Calculated properties

compound, space group, case, method, remark, result, measured
RuO2, P42/mnm, -, GAM, -, density of states within about 0.2 eV of the Fermi level 0.641 states/eV per atom, -
ordered Cd0.4Hg0.4Zn0.2Se, "Cm, #8", -1.5% biaxial strain parallel to (001), Stillinger-Weber (force field), -, lowest optical phonon at the zone centre (negative if imaginary) 52.78 cm⁻¹, -
Sc2TaAsO8, Cmmm, -, DFT-PBEsol, doubtful, mean electronic relative permittivity 5.247; long-wavelength refractive index (mean over directions) 2.291, -
In2V3ZrC2, "P3m1, #156", -, PET-MAD-S 1.6 (machine-learned potential), -, elastic constant C44 91.28 GPa; Poisson's ratio (Hill average) 0.227; longitudinal speed of sound in a polycrystal 5.868 km/s; transverse speed of sound in a polycrystal 3.489 km/s; elastic Debye temperature 471.7 K, -
ordered Ta0.75Nb0.25Ga, "Cm, #8", -, r²SCAN+SOC, -, calculated band gap 0.00 eV, -
SrSn5, P6/mmm, -, DFT-PBEsol, -, lowest optical phonon at the zone centre (negative if imaginary) 38.83 cm⁻¹; resistivity from phonons at 300 K (in the basal plane) 24.88 μΩ cm; resistivity from phonons at 300 K (along c) 43.21 μΩ cm; electron-phonon coupling constant λ 1.037; electrons' mean free path at 300 K 4.341 nm, -
Zn2Sr, "P4/nmm, #129", fixed SrAl2 cell, DFT (LDA), -, density of states within about 0.2 eV of the Fermi level 0.705 states/eV per atom, -
W4C3, "Cmmm, #65", fixed V4C3 cell, DFT-HSE06, -, calculated band gap 0.00 eV, -
TiSiO4 (titanium orthosilicate), "P2/c, #13", fixed SnSiO4 cell, DFT-HSE06, -, calculated band gap 3.64 eV, -
ordered Cd0.2Zn0.8S0.2Te0.8, "Imm2, #44", -, AM05, doubtful: it includes the strain energy of another functional's geometry, formation energy -0.45 eV/atom, -
CuPdBa2Sb2, "P-6m2, #187", -, DFT-r2SCAN, doubtful, resistivity from phonons at 300 K (in the basal plane) 17.93 μΩ cm; electron-phonon coupling constant λ 0.231, -
ordered Mg0.4Cd0.2Zn0.4O, "R-3m, #166", -0.75% uniaxial deformation along [1-100], DFT-r2SCAN, -, "energy relative to the unstrained cell 0.499 meV/atom; uniaxial stress, positive in tension -1.683 GPa", -
In3Ga3P4Sb2, P3m1, -, DFT-PBEsol, -, elastic constant C44 26.81 GPa; Poisson's ratio (Hill average) 0.278; Vickers hardness (empirical estimate) 4.811 GPa; longitudinal speed of sound in a polycrystal 4.553 km/s; transverse speed of sound in a polycrystal 2.525 km/s; elastic Debye temperature 284.5 K, -
Mo2BGa, P63/mmc, -, DFT-HSE06, -, calculated band gap 0.00 eV, -
SnAg2Se3, "Imm2, #44", -, DFT-PBEsol, -, lowest optical phonon at the zone centre (negative if imaginary) 20.66 cm⁻¹, -
Ba2AlNbO6 (barium aluminum niobate), "Fm-3m, #225", -, DFT-HSE06, -, calculated band gap 4.60 eV, -
Nb3S5Te, "Cm, #8", -, DFT (LDA), doubtful: it includes the strain energy of another functional's geometry, formation energy -1.16 eV/atom, -
3R-molybdenum disulfide, -, P = 2 GPa, vdW-DF-cx, -, volume 16.9 Å³/atom, MoS2 (R3m) at ambient pressure: volume 17.61 Å³/atom (diffraction)
CuKCs2F6 double perovskite, -, -1.6% biaxial strain parallel to (111), DFT-HSE06, -, calculated band gap 4.19 eV, -
HfCd2O4, "C2/m, #12", -, r²SCAN+rVV10, -, volume 13.2 Å³/atom, -
Ba2HgSOBr2, Cm, -, DFT-r2SCAN, -, hole mass (harmonic mean over directions) 2.142 m_e; highest zone-centre vibration of the computed cell 539.7 cm⁻¹, -
3R-CuYO2, -, -, GW (G0W0@PBEsol), -, calculated band gap 4.00 eV, CuYO2 (phase not stated): optical gap 3.5 eV
W3Ti, "P2/m, #10", -, DFT-r2SCAN, -, electron-phonon coupling constant λ 0.454; electrons' mean free path at 300 K 7.122 nm, -
ordered Mg0.75Zn0.25O, "Pmmm, #47", +1.2% biaxial strain parallel to (001), vdW-DF2, -, calculated band gap 2.69 eV, -
TeSe2, "C2, #5", -, optB88-vdW, doubtful: it relaxed to a cell whose proportions differ from the given one's by over 8%, volume 29.2 Å³/atom, -
MnPt (platinum manganese), "Pmma, #51", -, DFT-r2SCAN, not the ground state; doubtful, lowest optical phonon at the zone centre (negative if imaginary) 39.88 cm⁻¹, -
FeBa2O3, "Immm, #71", -, DFT-r2SCAN, doubtful; without LO-TO splitting, highest zone-center phonon frequency 429 cm-1, -
AuAs3O8, "C2/m, #12", -, DFT-HSE06, -, volume 15.1 Å³/atom, -
Hg2CuBS4, "I-4, #82", -, vdW-DF-cx+U, -, volume 19.1 Å³/atom, -
Sb2O5 (antimony pentoxide), "Fdd2, #43", +2% biaxial strain parallel to (001), PET-OMAD-S (machine-learned potential), -, volume 14.4 Å³/atom, unstrained Sb2O5 (C2/c): volume 11.37 Å³/atom (diffraction)
AlCuSeS, "Cm, #8", -, DFT (LDA), -, formation energy -0.65 eV/atom, -
Ga3La4Si5, "Cm, #8", fixed Sc4Ga3Si5 cell, PET-OMat-S (machine-learned potential), -, lowest optical phonon at the zone centre (negative if imaginary) 15.90 cm⁻¹, -